Within r²SCAN+D3(BJ), GaPOSe3 (space group P1, #1) is found to have a mean electronic relative permittivity of 5.285 and a long-wavelength refractive index (mean over directions) of 2.299. Within TM, hafnium zirconium vanadium nitride (Hf2ZrVN4) (space group P-6m2, #187) (on the lattice of Hf2ZrTiN4) is found to have a density of states within about 0.2 eV of the Fermi level of 0.581 states/eV per atom. TiVGe2Si2 (space group C2, #5) was studied in HSE, where its density of states within about 0.2 eV of the Fermi level equals 0.254 states/eV per atom. Within r²SCAN, Mo3Ir intermetallic (space group Pm-3n, #223) (-1% uniaxial strain along [111]) is found to have a lattice constant a of 4.962 Å, a density of 13.05 g/cm³, a mean distance to the nearest neighbour of 2.552 Å, a shortest distance from Ir to its first shell of neighbours of 2.766 Å, a longest distance from Ir to its first shell of neighbours of 2.782 Å and a mean transverse strain of 0.358 %. In experiments on unstrained Mo3Ir (A15, Pm-3n), a = 4.968 Å. Within r²SCAN+D3(BJ)-ATM+SOC, yttrium rhodium carbide (YRhC2) (space group Amm2, #38) (+1% uniaxial strain along [010]) (remark: doubtful) is found to have a mean Fermi velocity of 3.676 10⁵ m/s. RuAl2 (space group Fddd) (-2% biaxial strain in the (001) plane) was studied in rSCAN, where its volume equals 13 Å³/atom. Within r²SCAN, indium oxide (In3O2) (space group R-3m, #166) (remark: without LO-TO splitting) is found to have a highest zone-center phonon of 367 cm-1. SrAl4O7 (space group C2/c) (+2% biaxial strain in the (001) plane) was studied in SCAN+rVV10, where its calculated band gap equals 4.1 eV. Measurements on SrAl4O7 (C2/c) find an optical gap of 5.11 eV (powder, doped with 15% Dy3+, combustion synthesis, UV absorption). Within GGA-PBEsol, Nb7Pt intermetallic (space group I4/mmm, #139) is found to have a lowest optical phonon at the zone centre (negative if imaginary) of 112.0 cm⁻¹. Within r²SCAN+D4, potassium indium oxide (KInO2) (space group P6_3/mmc, #194) (+2% biaxial strain in the (11-20) plane, other dimensions held) (remark: without LO-TO splitting) is found to have a highest zone-center phonon of 500 cm-1. Within PET-OMAD-S (machine-learned potential), HfPt2Ga intermetallic (space group P6_3/mmc, #194) (+0.75% biaxial strain in the (11-20) plane) (remark: without LO-TO splitting) is found to have a highest zone-center phonon of 218 cm-1. Within PET-OMat-S (machine-learned potential), Li2PbGeSe4 (space group I-42m, #121) is found to have a formation energy of -0.7 eV/atom. HgBe3S2Se2 (space group Pmm2) (+1.6% biaxial strain in the (001) plane, other dimensions held) was studied in HSE, where its calculated smallest direct gap equals 2.377 eV. Within DFT-LDA, Hf3Se4Te2 (space group P-3m1) is found to have a density of states within about 0.2 eV of the Fermi level of 0.217 states/eV per atom. NaGeSb (space group P63mc) (-1% biaxial strain in the (0001) plane) was studied in vdW-DF-cx, where its energy relative to the unstrained cell equals 1.372 meV/atom and its mean in-plane stress, positive in tension equals -0.761 GPa. Within HSE, Ga3AlPSb3 (space group R3m, #160) is found to have a density of states within about 0.2 eV of the Fermi level of 0.019 states/eV per atom. Within HSE, Mg2Zn2S3Se (space group R3m, #160) (on the lattice of Cd2Zn2S3Se) is found to have a calculated smallest direct gap of 2.658 eV. Within evGW@r²SCAN, calcium nitride (space group P-3m1, #164) (-1.2% biaxial strain in the (10-10) plane) is found to have a calculated smallest direct gap of 3.373 eV. As measured, unstrained Ca3N2 (α, anti-bixbyite, Ia-3) has a band gap of 1.55 eV. Bi2Pd intermetallic (space group I4/mmm, #139) was studied in r²SCAN-L, where its volume equals 26 Å³/atom. When it is measured, the volume is 24.46 Å³/atom (diffraction). In4Ga2P3As3 (space group P3m1) (at 3 GPa) was studied in evGW0@r²SCAN, where its calculated smallest direct gap equals 1.074 eV. In5As2Sb3 (space group R3m, #160) (-0.75% biaxial strain in the (11-20) plane) was studied in PET-OMAD-S (machine-learned potential), where its energy relative to the unstrained cell equals 0.960 meV/atom and its mean in-plane stress, positive in tension equals -0.642 GPa. Within SevenNet-l3i5 (machine-learned potential), Hf2Ti2Se5S3 (space group P1, #1) (remark: doubtful: it includes the strain energy of another functional's geometry) is found to have an energy of mixing from HfTiS4 and HfTiSe4 in the C2/c structure of 3.880 meV/atom. Within HSE06+D3, B2Cl3I3 (space group P-6) is found to have a volume of 39 Å³/atom. Within r²SCAN, MgPd2Ag intermetallic (space group Fm-3m, #225) is found to have a density of 9.043 g/cm³, a mean distance to the nearest neighbour of 2.740 Å, a lattice constant a of 6.328 Å and a mean distance from the Ag site to its 8 nearest neighbours of 2.740 Å. Within GGA-PBEsol, NbRu2 intermetallic (space group P6_3/mmc, #194) (remark: without LO-TO splitting) is found to have a highest zone-center phonon of 233 cm-1. barium silver bismuth selenide (BaAgBiSe3) (space group P2_1/m, #11) was studied in DFT-LDA (remark: doubtful), where its hole mass (harmonic mean over directions) equals 1.295 m_e. calcium yttrium zinc germanide (CaYZn2Ge2) (space group P-3m1, #164) (on the lattice of CaYCu2Ge2) was studied in HSE, where its lowest optical phonon at the zone centre (negative if imaginary) equals 64.81 cm⁻¹. aluminum nickel phosphide (AlNiP) (space group I4/mmm, #139) was studied in HSE, where its density of states within about 0.2 eV of the Fermi level equals 0.305 states/eV per atom. Within r²SCAN, 21R-silicon carbide (+2.4% uniaxial strain along [1-100]) is found to have a lattice constant a of 3.131 Å, a lattice constant c of 52.77 Å, a density of 3.166 g/cm³, a mean distance to the nearest neighbour of 1.891 Å, a shortest distance from Si to its first shell of neighbours of 1.889 Å and a longest distance from Si to its first shell of neighbours of 1.914 Å. In experiments on unstrained SiC (21R (ccchcch stacking), R3m), a = 3.073, c = 52.78 Å (hexagonal axes). In experiments on unstrained SiC (6H, P63mc), the density is 3.22 g/cm³ (ceramic, 298 K, hot-pressed SiC-N grade, minor sintering additives, about 0.6 wt% O). cesium platinum phosphide (Cs2PtP2) (space group Cmcm, #63) was studied in PET-OMAD-S (machine-learned potential) (remark: without LO-TO splitting), where its highest zone-center phonon equals 497 cm-1. indium aluminum nitride (InAl4N5) (space group R-3m, #166) was studied in vdW-DF, where its hole mass (harmonic mean over directions) equals 0.883 m_e. Within r²SCAN, Cu2Au intermetallic (space group Immm, #71) (on the lattice of Pd2Au) is found to have a calculated band gap of 0.0 eV.